Compound & Symmetry & Case & Theory & Remark & Result & experimental value \\
\hline
HgPb2Se5Sn2 & Cm, #8 & - & DFT (PBEsol) & - & lattice constant a 13.99 Å; lattice constant b 4.204 Å; lattice constant c 10.22 Å; density 7.779 g/cm³; mean distance to the nearest neighbour 2.897 Å; β of the conventional cell 117.6 ° & - \\
BiInS2 & R-3m, #166 & (0001) in-plane biaxial strain of +0.8% & DFT (r2SCAN) & - & lattice constant a 3.783 Å; lattice constant c 25.29 Å; density 6.166 g/cm³; mean distance to the nearest neighbour 2.656 Å; shortest distance from Bi to its first shell of neighbours 2.771 Å; longest distance from Bi to its first shell of neighbours 2.771 Å & - \\
BaSrScBiO6 & R3 & - & hybrid DFT (HSE06) & - & lattice constant a 5.871 Å; lattice constant c 14.30 Å; density 6.707 g/cm³; mean distance to the nearest neighbour 2.197 Å & - \\
Co2MoNi7W2 & C2/m, #12 & (010) in-plane biaxial strain of -3% & DFT (r2SCAN) & - & lattice constant a 8.555 Å; lattice constant b 5.161 Å; lattice constant c 6.745 Å; density 12.21 g/cm³; mean distance to the nearest neighbour 2.440 Å; shortest distance from W to its first shell of neighbours 2.421 Å & - \\
Al2CuO4 spinel & - & +1% [111] uniaxial strain & DFT (PBEsol) & - & lattice constant a 8.094 Å; density 4.548 g/cm³; mean distance to the nearest neighbour 1.918 Å; shortest distance from O to its first shell of neighbours 1.907 Å; longest distance from O to its first shell of neighbours 1.958 Å; mean transverse strain -0.321 % & unstrained Al2CuO4 (spinel, Fd-3m): a = 8.078 Å, density 4.625 g/cm³ (X-ray density) \\
Mo3NbSe7Te & P3m1, #156 & - & r2SCAN+D3(BJ) & - & lattice constant a 3.372 Å; lattice constant c 26.08 Å; density 6.864 g/cm³; mean distance to the nearest neighbour 2.561 Å & - \\
GeZrO3 & R3m & - & hybrid DFT (HSE06) & doubtful: two programs disagree under PBEsol & lattice constant a 5.808 Å; lattice constant c 7.347 Å; mean distance from the Zr site to its 6 nearest neighbours 2.121 Å & - \\
Co4Ga2MgTa & P4/mmm, #123 & +1.5% [110] uniaxial strain & DFT (r2SCAN) & - & lattice constant a 4.182 Å; lattice constant c 5.746 Å; density 9.595 g/cm³; mean distance to the nearest neighbour 2.531 Å; shortest distance from Mg to its first shell of neighbours 2.547 Å; longest distance from Mg to its first shell of neighbours 2.547 Å & - \\
MoO6TaTi & P-31c, #163 & - & DFT (r2SCAN) & - & lattice constant a 5.130 Å; lattice constant c 8.902 Å; density 6.888 g/cm³; mean distance to the nearest neighbour 1.991 Å; shortest distance from Ta to its first shell of neighbours 1.990 Å; longest distance from Ta to its first shell of neighbours 1.990 Å & - \\
Ge2NiTi2 & C2/m, #12 & - & DFT (r2SCAN) & - & lattice constant a 9.425 Å; lattice constant b 3.834 Å; lattice constant c 9.164 Å; density 6.739 g/cm³; mean distance to the nearest neighbour 2.416 Å; β of the conventional cell 116.9 ° & - \\
C4H4GaI3N2 & P-1, #2 & (010) in-plane biaxial strain of -2.4% & r2SCAN+D3(BJ) & - & lattice constant a 7.017 Å; lattice constant b 9.420 Å; lattice constant c 9.220 Å; density 3.353 g/cm³; mean distance to the nearest neighbour 1.494 Å; shortest distance from C to its first shell of neighbours 1.081 Å & C4H4GaI3N2 (P-1): a = 7.149, b = 9.399, c = 9.517 Å (single crystal, 123 K, single-crystal X-ray diffraction, on the paper's own axes) \\
CaIn2Te4 & I422 & - & hybrid DFT (HSE06) & - & lattice constant a 8.234 Å; lattice constant c 7.076 Å; density 5.401 g/cm³; mean distance to the nearest neighbour 2.905 Å; shortest distance from In to its first shell of neighbours 2.808 Å; longest distance from In to its first shell of neighbours 2.808 Å & - \\
CdCu2GeSe2Te2 & C2, #5 & - & hybrid DFT (HSE06) & - & lattice constant a 12.94 Å; lattice constant b 5.998 Å; lattice constant c 5.987 Å; density 5.793 g/cm³; mean distance to the nearest neighbour 2.495 Å; β of the conventional cell 116.5 ° & - \\
AuBr4Cl2CuRb2 & I4/mmm, #139 & at 1 GPa & hybrid DFT (HSE06) & - & lattice constant a 7.482 Å; lattice constant c 10.65 Å; density 4.580 g/cm³; mean distance to the nearest neighbour 2.626 Å; change in volume -6.663 % & - \\
Pt2S2Se4Ti & P3m1, #156 & at 1.5 GPa & r2SCAN+D3(BJ) & - & lattice constant a 3.610 Å; lattice constant c 15.84 Å; density 7.595 g/cm³; mean distance to the nearest neighbour 2.467 Å; shortest distance from Se to its first shell of neighbours 2.476 Å; longest distance from Se to its first shell of neighbours 2.582 Å & - \\
Ga5N4P & I-4m2, #119 & (001) in-plane biaxial strain of -0.5% & DFT (r2SCAN) & - & lattice constant a 3.318 Å; lattice constant c 23.37 Å; density 5.622 g/cm³; mean distance to the nearest neighbour 2.007 Å; shortest distance from P to its first shell of neighbours 2.250 Å; longest distance from P to its first shell of neighbours 2.250 Å & - \\
huntite-type Al3B4O12Y & - & at 4 GPa & hybrid DFT (HSE06) & - & lattice constant a 9.234 Å; lattice constant c 7.150 Å; density 3.822 g/cm³; mean distance to the nearest neighbour 1.486 Å; shortest distance from B to its first shell of neighbours 1.361 Å; longest distance from B to its first shell of neighbours 1.375 Å & Al3B4O12Y (R32) at ambient pressure: density 3.7 g/cm³; Al3B4O12Y (huntite, R32) at ambient pressure: a = 9.288, c = 7.226 Å \\
CF5NS2 & P-1, #2 & at 1.5 GPa & HSE06+D3 & - & lattice constant a 4.687 Å; lattice constant b 7.055 Å; lattice constant c 7.566 Å; density 2.473 g/cm³; mean distance to the nearest neighbour 1.490 Å; shortest distance from F to its first shell of neighbours 1.569 Å & CF5NS2 (P-1): a = 4.851, b = 7.407, c = 7.946 Å (single crystal, low-temperature single-crystal X-ray diffraction, on the paper's own axes) \\
L12 Fe3Ga & Pm-3m, #221 & +0.75% [111] uniaxial strain & DFT (PBEsol) & - & lattice constant a 3.604 Å; density 8.419 g/cm³; mean distance to the nearest neighbour 2.541 Å; shortest distance from Ga to its first shell of neighbours 2.541 Å; longest distance from Ga to its first shell of neighbours 2.556 Å; mean transverse strain -0.151 % & unstrained Fe3Ga (Pm-3m): a = 3.679 Å (diffraction) \\
Ba2Hf2O8Zr & C2/m, #12 & - & DFT (r2SCAN) & - & lattice constant a 12.55 Å; lattice constant b 6.533 Å; lattice constant c 5.555 Å; density 6.620 g/cm³; mean distance to the nearest neighbour 2.148 Å; β of the conventional cell 110.4 ° & - \\
Co10Mn8NiPd & I4/mmm, #139 & - & DFT (PBEsol) & - & lattice constant a 3.952 Å; lattice constant c 28.56 Å; density 8.887 g/cm³; mean distance to the nearest neighbour 2.415 Å; shortest distance from Co to its first shell of neighbours 2.369 Å; longest distance from Co to its first shell of neighbours 2.817 Å & - \\
AuCoInSb & P2/m, #10 & - & DFT (r2SCAN) & - & lattice constant a 5.303 Å; lattice constant b 4.053 Å; lattice constant c 7.360 Å; density 10.36 g/cm³; mean distance to the nearest neighbour 2.639 Å; β of the conventional cell 93.53 ° & - \\
CdPb2S5Sn2 & R3m, #160 & - & DFT (r2SCAN) & - & lattice constant a 4.110 Å; lattice constant c 50.26 Å; density 6.265 g/cm³; mean distance to the nearest neighbour 2.876 Å & - \\
Pb2SeTe & Imma & - & hybrid DFT (HSE06) & - & lattice constant a 8.977 Å; lattice constant b 12.69 Å; lattice constant c 8.978 Å; density 8.062 g/cm³; mean distance to the nearest neighbour 3.140 Å & - \\